Crystal & Space group & Case & measured & Method & Remark & Result \\
\hline
hexagonal CaPtSi2 & P63/mmc, #194 & - & - & r²SCAN & - & formation enthalpy -0.77 eV atom⁻¹ \\
orthorhombic InAl3P2SbAs & Amm2, #38 & - & - & MS0 & - & formation enthalpy -0.44 eV atom⁻¹ \\
cubic Be3HgTe4 & P-43m, #215 & +3% isotropic strain within the (110) plane & - & LDA & - & E(ε) − E(0) 15.25 meV atom⁻¹; average in-plane normal stress (+ tensile, − compressive) 3.278 GPa \\
triclinic CdAlGaSe3Te & P1, #1 & - & - & r²SCAN & - & a 5.891 Å; b 5.980 Å; lattice parameter c 6.849 Å; theoretical density 4.883 g/cm³; mean NN distance 2.476 Å; minimum first-shell coordination distance d_min of Ga 2.428 Å \\
trigonal CuPd2In3 & P-3m1, #164 & - & - & HSE12s & - & electronic density of states near the Fermi level (within about 0.2 eV) 0.209 states/eV per atom \\
tetragonal TiZrInGa & P4mm, #99 & - & - & AM05+SOC & - & electronic density of states near the Fermi level (within about 0.2 eV) 0.770 states/eV per atom; mean carrier speed at the Fermi energy 3.380 10⁵ m/s \\
monoclinic KH2N & P21/m, #11 & - & formation enthalpy -129 kJ/mol (298 K) & PET-OMAD-S (machine-learned potential) & - & formation enthalpy -0.42 eV atom⁻¹ \\
TiZrW2N4 & Amm2 & on the lattice of TiNbW2N4 & - & GGA-PBEsol & doubtful & room-temperature resistivity 27.2 uOhm cm \\
CsKPdCl4 & Pmmm & -1.5% biaxial strain in the (001) plane & - & GGA-PBEsol & - & lowest zone-center optical phonon frequency (negative if imaginary) 56.69 cm-1; ε∞ (isotropic average) 2.809; orientationally averaged refractive index in the long-wavelength limit 1.676 \\
rhombohedral CrSnS2 & R-3m, #166 & - & - & r²SCAN & not the ground state & electronic density of states near the Fermi level (within about 0.2 eV) 0.308 states/eV per atom; mean carrier speed at the Fermi energy 5.346 10⁵ m/s; spin polarisation in the vicinity of the Fermi level 57.32 %; maximum site-projected spin moment 2.849 μB \\
Ba2AlNbO6 & Fm-3m & - & - & HSE & - & lowest zone-center optical phonon frequency (negative if imaginary) 137.9 cm-1 \\
orthorhombic Sc2Ni2Si & Immm, #71 & -0.75% isotropic strain within the (001) plane & - & HSE12s & - & mean atomic volume 15.1 Å³ per atom \\